Computed values

## Sn5STe4 (R-3m)
MACE-MPA-0 (machine-learned potential) results
volume: 31.1 Å³ per atom

## Ba2Ta2O7 (Imma), [001]–[010] shear strain: +2.4%
DFT-r2SCAN results
lowest optical phonon at the zone centre (negative if imaginary): -62.29 cm⁻¹
mean electronic relative permittivity: 4.543
long-wavelength refractive index (mean over directions): 2.131

## Mg2LuAg (F-43m)
MS0 results
volume: 21.1 Å³ per atom

## chalcopyrite ZnSnN2 (I-42d), at 2.5 GPa
BLYP+U results
volume: 14.0 Å³ per atom

## Rb3InP2 (Ibam)
DFT-PBEsol results
remark: doubtful
static dielectric constant: 13.5

## Mg2ZnIn (Cmmm), on the lattice of Mg2AuIn
WC results
remark: doubtful
mean Fermi velocity: 9.854 10⁵ m/s

## CdHg2SnTe4 (I-4)
DFT-PBEsol results
remark: without LO-TO splitting
highest zone-center phonon: 136 cm⁻¹

## H3SBr (R3m), uniaxial strain ε = -1.5% along [1-100]
HSE06+D3 results
lowest optical phonon at the zone centre (negative if imaginary): 110.9 cm⁻¹

## InB3P2As2 (P3m1)
DFT-r2SCAN results
volume: 16.0 Å³ per atom

## BaLaCu2As2 (P-3m1)
DFT-r2SCAN results
phonon-limited resistivity at 300 K: 98.9 μΩ cm

## FrRbSe2S2 (C2/m)
DFT-PBEsol results
remark: doubtful: the cell and its end members may not have kept one structure
energy of mixing from FrRbSe4 and FrRbS4 in the C2/m structure: 19.35 meV/atom

## manganese thiochromite (P-1)
DFT-HSE06 results
largest spin moment on one atom: 4.299 μB
experiment: MnCr2S4 (Fd-3m): ordered moment 4.7 μB (for Mn, at 4.2 K, by neutron diffraction)

## AuGa (Pnma)
DFT-PBEsol results
formation energy: -0.26 eV per atom

## Mo3WO12 (P1), +1.5% biaxial strain in the (001) plane
r²SCAN+SOC results
energy relative to the unstrained cell: 1.293 meV/atom
mean in-plane stress, positive in tension: 0.918 GPa

## hexagonal beta-CuCNS
HSE06+BSE results
refractive index at 589 nm with excitons: 2.386

## Ti2SiC (R3m)
DFT-HSE06 results
volume: 12.7 Å³ per atom

## MgAl2HfO6 (R3)
MACE-MPA-0 (machine-learned potential) results
elastic constant C44: 85.98 GPa
Poisson's ratio (Hill average): 0.266
longitudinal speed of sound in a polycrystal: 7.060 km/s
transverse speed of sound in a polycrystal: 3.984 km/s
elastic Debye temperature: 612.5 K

## TiIrCoGe (I-4m2), +1% uniaxial strain along [001]
DFT-HSE06 results
calculated band gap: 0.00 eV

## Co3PtN (Pm-3m), +2% biaxial strain in the (001) plane, other dimensions held
DFT-HSE06 results
lowest optical phonon at the zone centre (negative if imaginary): 131.3 cm⁻¹

## Ti2Co3NiAl6 (I4mm), at 6 GPa
optB86b-vdW results
density of states within about 0.4 eV of the Fermi level: 0.614 states/eV per atom

## ScZrV2Bi2 (I4mm)
HSE12s results
calculated band gap: 0.00 eV

## LaPtNiZn (R3m)
DFT-r2SCAN results
resistivity times mean free path, ρλ (in the basal plane): 14.23 10⁻¹⁶ Ω m²
resistivity times mean free path, ρλ (along c): 24.78 10⁻¹⁶ Ω m²

## ZrNbRu (I4mm)
DFT-HSE06 results
calculated band gap: 0.00 eV

## Rb2CsTcO4 (I-4)
DFT-HSE06 results
electron effective mass: 1.41 electron masses